Simulation summary

PdNi₃SiGe₃ (Pm)
functional: GGA-PBE
V/N: 14.3 Å3/atom

BiInO₃ (Pnma)
functional: PET-OMAD-S+D3(BJ) (machine-learned potential)
V/N: 13.4 Å3/atom
lab value: volume 13.99 Å³/atom (diffraction)

SnSi₆C₇ (R3m)
functional: GFN1-xTB (tight binding)
V/N: 11.6 Å3/atom

Cu₂TlSe₂ (I4/mmm)
functional: PET-OMat-S (machine-learned potential)
V/N: 21.5 Å3/atom

BAlN2 (P3m1)
functional: RPBE
V/N: 8.5 Å3/atom

SnSiO₄ (C2), under uniaxial strain of +0.8% in the [010] direction
functional: DFT-LDA
V/N: 15.7 Å3/atom

Cd₂SeTe (Cm)
functional: r²SCAN
V/N: 31.9 Å3/atom

CdZnO₂ (P3m1)
functional: MACE-MPA-0 (machine-learned potential)
V/N: 14.6 Å3/atom